{"compound": "Sc₂InN₃", "space_group": "P3̄m1", "method": "SevenNet-l3i5 (machine-learned potential)", "volume [Å³ per atom]": 12.0}
{"compound": "ZnGa₂S₄", "space_group": "Ama2", "method": "DFT-PBEsol", "volume [Å³ per atom]": 20.7}
{"compound": "GeSiO₄", "space_group": "Cmmm", "system": "+3% uniaxial strain parallel to [100]", "method": "MACE-MPA-0 (machine-learned potential)", "volume [Å³ per atom]": 9.1}
{"compound": "IrCu2", "space_group": "P-3m1", "method": "DFT-PBEsol", "volume [Å³ per atom]": 12.5}
{"compound": "BiNiO₃", "space_group": "P4mm", "system": "at 6 gigapascals", "method": "DFT-PBEsol", "volume [Å³ per atom]": 10.8}
{"compound": "PdAs₂", "space_group": "Pa3̄", "method": "DFT (r2SCAN)", "volume [Å³ per atom]": 18.2, "measured": "volume = 17.87 Å³/atom (diffraction)"}
{"compound": "IrNi₃Si₄", "space_group": "Pm", "method": "DFT-PBEsol", "volume [Å³ per atom]": 12.5}
{"compound": "CoNiSi₄", "space_group": "R3̄m", "method": "WC", "volume [Å³ per atom]": 12.8}
{"compound": "Os₂CdZn₄Ga", "space_group": "R3̄m", "system": "at 4 gigapascals", "method": "DFT (LDA)", "volume [Å³ per atom]": 13.5}
{"compound": "Pb2ZrTiO6", "space_group": "P4/mmm", "system": "at 3 GPa", "method": "DFT (r2SCAN)", "volume [Å³ per atom]": 13.2}
{"compound": "SbGa₂BN₄", "space_group": "Cm", "system": "at 5 gigapascals", "method": "DFT-PBE", "volume [Å³ per atom]": 11.1}
{"compound": "B3Al3P5As", "space_group": "Pmm2", "method": "DFT-PBE", "volume [Å³ per atom]": 16.4}